Simulation summary

Within HSE06@PBE, alpha-sodium disulfide ((0001) biaxial strain, ε = +1%) is found to have a theoretical band-gap energy of 1.91 eV.
Within LDA, CdSb (Pbca) (+1.5% biaxial strain in the (001) plane) is found to have a lattice parameter a of 6.484 Å, a b lattice parameter of 8.280 Å, a unit cell dimension c of 8.357 Å, a ρ_calc of 6.934 g/cm3, a mean distance to the closest neighbouring atom of 2.789 Å and a shortest Cd–neighbor distance in the first coordination shell of 2.789 Å. Experiment gives CdSb (Pbca) a = 6.47 Å (300 K, on the paper's own axes). Experiment gives unstrained CdSb (orthorhombic, Pbca) a density of 6.91 g/cm³.
trigonal AlScP2 (P3m1, no. 156) was studied in GW (G₀W₀@PBE), where its theoretical lowest direct bandgap equals 2.741 eV.
A two-dimensional (2D) nanosheet of gallium selenide (GaSe) was studied in r2SCAN, where its EA equals 3.58 eV.
tetragonal ceria (CeO2) (P42/mnm, no. 136) was studied in LDA, where its cell volume per atom equals 15.1 A^3/atom. Measurements on CeO2 (Fm-3m) find a volume of 13.19 Å³/atom (295 K, diffraction).
Within r2SCAN, tetragonal Sn2PbBaO6 (P4/mmm, no. 123) is found to have a theoretical band-gap energy of 1.86 eV.
A sheet of NbNBr was studied in r2SCAN, where its DOS near EF (about ±0.2 eV) equals 1.371 states/eV per atom.
rhombohedral CuLiPO4 (R-3, no. 148) was studied in PBEsol (remark: not the ground state; doubtful), where its DOS near EF (about ±0.4 eV) equals 0.425 states/eV per atom.
MgAl2ZrO6 (P4/mmm) was studied in PBEsol, where its softest optical mode frequency at q = 0 (negative if unstable) equals -238.3 cm^-1.
Within r2SCAN, a sheet of NiFePBr (-0.8% uniaxial strain in its plane, at right angles to a shortest lattice vector) is found to have a DOS near EF (about ±0.2 eV) of 0.518 states/eV per atom, a strain energy per atom of 0.378 meV per atom and a uniaxial stress as force per unit width (positive for tension) of -0.533 N/m.
orthorhombic AgMo (Cmmm, no. 65) was studied in PBEsol, where its DOS near EF (about ±0.2 eV) equals 0.699 states/eV per atom and its ⟨vF⟩ equals 5.594 10⁵ m/s.
orthorhombic ordered PbZr0.5Ti0.5O3 (Pmm2, no. 25) ((100) biaxial strain, ε = -0.75%) was studied in PBE, where its cell volume per atom equals 13.8 A^3/atom.